Formula  Symmetry  measured  Functional  Result
B8 MgTe  -  MgTe (F-43m): band gap 3.6 eV; MgTe (phase not stated): band gap 3.49 eV  hybrid DFT (HSE06)  calculated least direct gap 2.74 eV; calculated band gap with spin-orbit coupling 1.24 eV
orthorhombic CsCuHfSe2S  #63  -  hybrid DFT (HSE06)  calculated least direct gap 1.38 eV; calculated band gap with spin-orbit coupling 1.36 eV
orthorhombic La2UO6  #70  -  hybrid DFT (HSE06)  calculated least direct gap 3.31 eV; density 7.94 g/cm³; energy above competing phases 9 meV/atom
rhombohedral Ba3W2O9  #167  -  hybrid DFT (HSE06)  calculated least direct gap 5.06 eV
orthorhombic Sc2W3O12  #60  -  hybrid DFT (HSE06)  calculated least direct gap 5.95 eV; calculated band gap with spin-orbit coupling 5.83 eV
Ba2TaSbP2  Pnma  -  hybrid DFT (HSE06)  calculated least direct gap 0.71 eV; calculated band gap with spin-orbit coupling 0.53 eV
triclinic Al3H4C2(PO4)3  #2  -  hybrid DFT (HSE06)  calculated least direct gap 5.90 eV; density 2.00 g/cm³
YBiMg2O6  R3  -  hybrid DFT (HSE06)  calculated least direct gap 3.52 eV
Ba2Ga2O5  Imma  -  DFT (r2SCAN)  calculated least direct gap 1.77 eV
trigonal Al2WO6  #162  -  hybrid DFT (HSE06)  calculated least direct gap 4.27 eV
triclinic Na14Cd3Sb4O20  #2  -  hybrid DFT (HSE06)  calculated least direct gap 3.30 eV
spinel MgV2O4  #227  -  hybrid DFT (HSE06)  calculated least direct gap 2.86 eV
monoclinic LiAgMgZn3Al2O8  #3  -  hybrid DFT (HSE06)  calculated least direct gap 3.02 eV; calculated band gap with spin-orbit coupling 2.63 eV
monoclinic Cs2SnTeSe2  #12  -  hybrid DFT (HSE06)  calculated least direct gap 2.48 eV; calculated band gap with spin-orbit coupling 2.26 eV
orthorhombic GaTiF7  #74  -  hybrid DFT (HSE06)  calculated least direct gap 6.49 eV
LaBi5S8  Pm  -  r²SCAN+rVV10  calculated least direct gap 0.16 eV
Ba2TeO5  Pnma  -  hybrid DFT (HSE06)  calculated least direct gap 3.66 eV
monoclinic Rb2Y2Ti3O10  #14  -  DFT (r2SCAN)  calculated least direct gap 2.61 eV
double perovskite Ca2MgWO6  -  -  hybrid DFT (HSE06)  calculated least direct gap 4.96 eV; calculated band gap with spin-orbit coupling 4.80 eV
rhombohedral Li2Be8C3N2  #166  -  hybrid DFT (HSE06)  calculated least direct gap 4.23 eV
triclinic MgNiTi3SnO10  #2  -  hybrid DFT (HSE06)  calculated least direct gap 4.01 eV; density 4.88 g/cm³; energy above competing phases 46 meV/atom
triclinic Rb4MgO3  #2  -  hybrid DFT (HSE06)  calculated least direct gap 2.80 eV; calculated band gap with spin-orbit coupling 2.72 eV
orthorhombic Ca3Sn2O7  #62  -  hybrid DFT (HSE06)  calculated least direct gap 4.45 eV; calculated band gap with spin-orbit coupling 4.46 eV
tetragonal FeTaO4  #113  -  hybrid DFT (HSE06)  calculated least direct gap 3.63 eV